crystal, symmetry, case, expt., method, remark, result
ScHf3N2, #194, -, -, r²SCAN, -, ΔHf -1.28 eV per atom
LiIr2Zn4, #139, -, -, r²SCAN, -, bulk modulus 142 GPa
AgNiPd2O6, #12, (001)-oriented surface, -, r²SCAN, -, ionization potential (IP) 4.59 eV
marcasite-type RuP2, -, -, -, r²SCAN, -, ΔHf -0.69 eV per atom
ScFeGe, P-62m, -, "ordered moment = 0.53 μB (for Fe, at 4 K, by neutron diffraction, on a single crystal)", r²SCAN, -, site magnetic moment (max.) 2.79 μB; spontaneous magnetization 0.00 T; abs(P(EF)) 0.00 %; min(E_non-FM) − EFM -9 meV per magnetic atom
Sc15CrC8, #156, -, -, r²SCAN, -, G-modulus 33 GPa; tensile modulus 87 GPa
Zn2Sn2As3P, #5, (310)-oriented surface, -, r2SCAN+rVV10, -, surface energy σ 0.91 J/m2
melilite-type Ca2CoSi2O7, -, -, -, HSE06, -, calculated minimum direct band gap 4.49 eV
TiNb4C4, C2/m, slab: large, -, r²SCAN, −2.18 eV on another face, Ead of O using r²SCAN -2.729 eV
Pd7Se2, #14, (10-4)-oriented surface, -, the study of adsorption in HSE06 (starting from r2SCAN's structures), -, HSE06 ΔE_ads(O) 2.17 eV
UCo5, #166, -, -, r²SCAN, -, site magnetic moment (max.) 2.15 μB; spontaneous magnetization 0.73 T; abs(P(EF)) 60 %
InTiS2, #166, -, -, r²SCAN, -, net spin moment 0.00 μB per atom
NiZnSb, #216, Ar_i, -, r²SCAN, -, E_bind (single Ar interstitial) -6.99 eV; effective volume of one added argon atom 30.2 Å³; total magnetic moment of the cell with one extra Ar atom relative to the pristine cell 0.00 μB
tetragonal WSi2, -, (103)-oriented surface, WSi2 (I4/mmm): work function = 4.7 eV (300 K), r2SCAN+rVV10, -, work function Φ 4.61 eV
CsSc3Te4, P63/mmc, -, -, r2SCAN+rVV10, -, density 5.40 g/cm^3; energy relative to competing phases 35 meV atom⁻¹; E_coh per atom 4.32 eV per atom; N(EF) 0.52 per eV per atom
CsGdMo2O8, #49, -, -, r²SCAN, -, density 5.13 g/cm^3; energy relative to competing phases -41 meV atom⁻¹; E_coh per atom 5.85 eV per atom